DFT results

crystal, space group, case, method, remark, result, experiment
Ru3Ir2Co, P-3m1, "+1.5% uniaxial strain along [0001], other dimensions held", PBEsol, -, mean distance to the nearest neighbour 2.624 Å; shortest distance from Co to its first shell of neighbours 2.588 Å; longest distance from Co to its first shell of neighbours 2.660 Å, -
Bi4NO4I, "C2/m, No. 12", -, PBEsol, -, hole mass (harmonic mean over directions) 1.010 m_e, -
ordered Zr0.5Ti0.5N, "R-3m, No. 166", with the lattice vectors of ZrMoN2, LDA, -, density of states within about 0.2 eV of the Fermi level 0.419 states/eV per atom; mean Fermi velocity 6.315 10⁵ m/s, -
h-BN, "P63/mmc, No. 194", "uniaxially strained by +2% along [1-100], zero transverse strain", LDA, doubtful, hole mass (harmonic mean over directions) 0.909 m_e, -
ordered YIn0.5Ga0.5O3, "P-6m2, No. 187", pressure: 6 GPa, HSE06@PBE, -, calculated band gap 4.1 eV, -
GeSSe, -, "two-dimensional crystal, isotropic in-plane strain of +4%", PBE+D3(BJ)-ATM+SOC, -, "energy relative to the unstrained cell 33.64 meV/atom; mean in-plane stress, positive in tension 3.432 N/m", -
InAl2As3, "P3m1, No. 156", -, r2SCAN, -, bulk modulus 69 GPa, -
TiHfNb3Ru5, Pm, -, PBE, -, calculated band gap 0.0 eV, -
Ni2AuPb, "Fm-3m, No. 225", with the lattice vectors of Ni2AuSn, BLYP, -, magnetic moment 0.0 μB per atom, -
Mn2Fe3Co3, "Pmm2, No. 25", uniaxial strain ∥ [100]: +3.6%, PBEsol, doubtful, magnetic moment 0.4 μB per atom, -
ordered Ga0.5Al0.5BN2, "P3m1, No. 156", pressure: 4 GPa, revPBE+D3(BJ), -, volume 9 Å³ per atom, -
delta3-MoN, -, uniaxial strain ∥ [0001]: -4.5%, PBEsol, -, volume 10 Å³ per atom, unstrained MoN (P63mc): volume 10.01 Å³/atom (diffraction)